| formula | symmetry | case | theory | remark | highest Γ-point phonon frequency [cm-1] | experiment |
|---|---|---|---|---|---|---|
| ZnSiN2 | P-6m2 | - | PBE+D3(BJ) | without LO-TO splitting | 722 | - |
| Mg3Zr2O7 | Cmc21 | - | rigid-ion Morse (force field) | without LO-TO splitting | 867 | - |
| H2NiO2 | P-3m1, #164 | under biaxial strain of +0.75% in the (0001) plane | r2SCAN+rVV10 | without LO-TO splitting | 3749 | unstrained H2NiO2 (P-3m1): highest zone-centre phonon = 3634 cm⁻¹ (powder, FTIR spectroscopy) |
| Sr2ZrTiO6 | I4/m, #87 | - | DFT-PBEsol | without LO-TO splitting | 807 | - |
| BiTeCl | - | sheet, +1.6% uniaxial strain along a shortest lattice vector, other dimensions held | SevenNet-0 (machine-learned potential) | without LO-TO splitting | 169 | - |
| Ta2Nb2CN3 | P4/mmm, #123 | - | PET-OMat-S (machine-learned potential) | without LO-TO splitting | 562 | - |
| Mg2Pb2Se3Te | P3m1, #156 | - | DFT-PBE | without LO-TO splitting | 277 | - |
| Li2Au3H6 | C2/m, #12 | - | optB88-vdW | without LO-TO splitting | 2124 | - |
| Li2HgSn | F-43m, #216 | - | DFT-PBEsol | without LO-TO splitting | 286 | - |
| copper cadmium germanium selenide (Cu2CdGeSe4) | I-42m, #121 | - | SevenNet-l3i5+D3(BJ) (machine-learned potential) | without LO-TO splitting | 259 | Cu2CdGeSe4 (Pmn21): highest zone-centre phonon = 277 cm⁻¹ (powder, 295 K, micro-Raman) |
| silver(I) bromide (AgBr) | F-43m, #216 | under biaxial strain of +1% in the (001) plane | DFT-PBE | without LO-TO splitting | 97 | unstrained AgBr (Fm-3m): highest zone-centre phonon = 79 cm⁻¹ (290 K, far-infrared reflection) |
| V2NbMoO8 | Pm, #6 | - | PET-OMat-S (machine-learned potential) | doubtful: it relaxed to a cell whose proportions differ from the given one's by over 8%; without LO-TO splitting | 739 | - |